DFT results

Formula & Space group & Case & Method & V/N [Å³ per atom] & measured \\
\hline
In1 Ti1 Zr2 & P4/mmm & - & DFT (PBE) & 21.0 & - \\
A15 Mo$_3$Re & - & - & r2SCAN meta-GGA & 15.6 & - \\
I2 Te2 Th1 & C2/m & - & r2SCAN+rVV10 & 40.1 & volume 39.44 Å³/atom (diffraction) \\
La1 Pd1 Si1 & I4$_1$md & - & r2SCAN meta-GGA & 22.4 & - \\
Li4 S4 Ti1 & Fmm2 & spin polarization neglected & r2SCAN+rVV10 & 19.1 & - \\
CdI2-type platinum(IV) oxide & - & - & r2SCAN+rVV10 & 11.3 & - \\
Al2 Ba1 S2 Se2 & Cccm & - & HSE06 hybrid DFT & 27.7 & - \\
Br1 Mn2 N1 & I$\bar{4}$2d & - & r2SCAN meta-GGA & 18.4 & - \\
Ni1 Pt2 Zn1 & I4/mmm & - & DFT (PBE) & 14.0 & - \\
Mg1 Nb1 Zr2 & Fm$\bar{3}$m & - & DFT (PBE) & 20.9 & - \\
Ba1 Bi1 Rh1 & P2$_1$3 & - & r2SCAN+rVV10 & 30.6 & - \\
Bi2SeS & P3m1 & - & r2SCAN+rVV10 & 28.8 & - \\
Ag1 Cl1 F4 & I4/mcm & - & r2SCAN meta-GGA & 14.2 & - \\
chalcopyrite lithium indium selenide & - & - & r2SCAN+rVV10 & 25.8 & - \\
Chevrel-phase LiMo$_6$Se$_8$ & R$\bar{3}$ & - & DFT (PBEsol) & 19.6 & - \\
As3 K1 Zn4 & R$\bar{3}$m & - & r2SCAN+rVV10 & 21.4 & - \\
La4 Mg2 Pd1 Si3 & Immm & - & r2SCAN meta-GGA & 25.5 & - \\
CePtIn & Pnma & - & DFT (PBE) & 23.2 & - \\
Ni3 O4 & Cmmm & - & r2SCAN+U+rVV10 & 9.8 & - \\
ScGeTe & P4/nmm & no spin & r2SCAN meta-GGA & 22.3 & - \\
Ca1 H1 N1 Zn1 & P3m1 & - & r2SCAN meta-GGA & 12.7 & - \\
Pb3O4 & Pnnm & - & r2SCAN+rVV10 & 17.8 & Pb3O4 (Pbam): volume 18.12 Å³/atom (5 K, diffraction) \\
vanadium monoxide & Pmmn & - & r2SCAN meta-GGA & 9.7 & VO (Fm-3m): volume 8.57 Å³/atom (diffraction) \\
Cd2 Mg3 Ni2 Sc5 & F$\bar{4}$3m & - & r2SCAN meta-GGA & 20.5 & - \\
C4 Ga1 V4 W1 & P$\bar{6}$m2 & - & r2SCAN meta-GGA & 10.4 & - \\
Br4 Rb2 Sr1 & I4/mmm & - & r2SCAN+rVV10 & 42.2 & - \\
C1 F2 N1 Sc3 & P2$_1$/m & - & r2SCAN+rVV10 & 12.1 & - \\
Nb1 O6 V3 & R32 & - & r2SCAN+U & 10.8 & - \\
Ag1 Ca1 Cl6 U1 & P$\bar{6}$ & - & r2SCAN+rVV10 & 22.6 & - \\
Ba1 Bi1 F1 Ir1 & P4/nmm & - & r2SCAN meta-GGA & 23.3 & - \\
O6 Pt1 Si2 & C2/m & - & r2SCAN+rVV10 & 12.3 & - \\
C4 Mo2 Ta3 & R$\bar{3}$m & - & r2SCAN meta-GGA & 11.6 & - \\